When orthorhombic Cs2SiP2 in Ibam, no. 72 is calculated with MACE-MPA-0 (machine-learned potential), the volume is 32.9 Å³/atom. Experiment gives Cs2SiP2 (Ibam) a volume of 32.66 Å³/atom (diffraction).

When a (110)-oriented orthorhombic FeCoNi2 surface in Pmmm, no. 47 (6.0 Å film) is calculated with GGA-PBEsol, the surface energy is 2.42 J/m2.

We ran GGA-PBEsol on the Co_{Ni} (q = 0) defect (site 1 of 2) in orthorhombic CoNiSi4 in Imma, no. 74 (24-atom cell) and found that its density of states within about 0.4 eV of the Fermi level is 0.235 states/eV per atom.

We ran r²SCAN on monoclinic Cd4MgZn3Se3Te5 in Pm, no. 6 and found that its volume is 29.9 Å³/atom.

We ran HSE06+D3(BJ)-ATM on orthorhombic SiGeO4 in Cmmm, no. 65 and found that its theoretical band gap is 5.11 eV.

We ran GGA-PBE on monoclinic In3Al2GaN6 in C2/m, no. 12 (remark: doubtful) and found that its mean electronic relative permittivity is 8.407.

We ran GGA-PBEsol on orthorhombic Cr2TaNbO8 in Imm2, no. 44 and found that its magnetic moment is 0.50 μB/atom.

We ran LDA (VWN) on orthorhombic PtSn4 in Ccce, no. 68 and found that its density of states within about 0.2 eV of the Fermi level is 0.355 states/eV per atom.